Calculated properties

Cs2YScSe4 in P-3m1, +3.6% biaxial strain in the (11-20) plane by HSE06 hybrid DFT → atomic volume 32 Å3/atom
C6H2B2Cl2Se4 in P-1, No. 2, at a pressure of 2 GPa by r²SCAN+D4 → atomic volume 17 Å3/atom
AgIn2Sb in P4/mmm, No. 123 by MS0 → atomic volume 24 Å3/atom
AgAl3 in Pmmn, No. 59 by EAM (force field) → atomic volume 17 Å3/atom
Fe3Sn in P63/mmc, No. 194, (10-10) in-plane biaxial strain of -0.5% by PET-OMat-S (machine-learned potential) → atomic volume 14 Å3/atom; vs experiment: unstrained Fe3Sn (P63/mmc): volume = 13.98 Å³/atom (diffraction)
IrLa6O12 in R-3, No. 148, (0001) in-plane biaxial strain of +2% by r2SCAN meta-GGA → atomic volume 16 Å3/atom
NpSi in P21/m, +1.5% biaxial strain in the (100) plane by DFT (PBEsol) (remark: doubtful: this method may have relaxed the cell to another structure than the given one) → atomic volume 19 Å3/atom; vs experiment: unstrained NpSi (Pnma): volume = 21.18 Å³/atom (diffraction)
AsBiRb2Sn2 in P3m1, No. 156 by r2SCAN meta-GGA → atomic volume 37 Å3/atom
CuNa2S4Sb in Amm2, No. 38, (001) in-plane biaxial strain of +1.5% by r2SCAN meta-GGA → atomic volume 25 Å3/atom
C5H4P2O3Se2 in P-1, No. 2, at a pressure of 2 GPa by PET-OMat-S+D3(BJ) (machine-learned potential) → atomic volume 13 Å3/atom
Co3MoSi5 in I-4m2, No. 119 by DFT-LDA → atomic volume 13 Å3/atom
2H-tantalum diselenide, uniaxially strained by +1.2% along [1-100] by HSE06+D3(BJ) → atomic volume 21 Å3/atom; vs experiment: unstrained TaSe2 (P63/mmc): volume = 21.58 Å³/atom (diffraction)
MgTe2Zr in P63/mmc, No. 194 by HSE06 hybrid DFT → atomic volume 25 Å3/atom
NiRu2Cu5 in Pmmm by DFT (PBEsol) → atomic volume 12 Å3/atom
AgHf3Mn2 in P4/mmm, No. 123, at a pressure of 5 GPa by r²SCAN+rVV10 → atomic volume 16 Å3/atom
Hf3Se8Zr in Pmmm, No. 47 by MACE-MPA-0 (machine-learned potential) (remark: doubtful: it relaxed to a cell whose proportions differ from the given one's by over 8%) → atomic volume 23 Å3/atom
CuF4Ge in C2/c, No. 15, at a pressure of 3 GPa by r2SCAN meta-GGA → atomic volume 13 Å3/atom
MoTa3W2 in Cmmm, No. 65, (100) in-plane biaxial strain of -1% by r2SCAN meta-GGA → atomic volume 17 Å3/atom
Cu2GaNi3 in Cmmm, No. 65 by DFT (PBEsol) → atomic volume 11 Å3/atom
InGaP2 in P3m1, +0.75% biaxial strain in the (0001) plane by PET-OMat-S (machine-learned potential) → atomic volume 24 Å3/atom
S3SeTiW in R3m, No. 160 by r²SCAN+rVV10 → atomic volume 19 Å3/atom
Ag2ZnSiS2Se2 in C2 by DFT (PBEsol) → atomic volume 22 Å3/atom
Al4C4Si in P63mc, No. 186 by HSE06 hybrid DFT → atomic volume 11 Å3/atom; vs experiment: volume = 11.20 Å³/atom (298 K, diffraction)
In5P2As3 in I-4m2, -0.8% biaxial strain in the (110) plane by GFN1-xTB (tight binding) → atomic volume 27 Å3/atom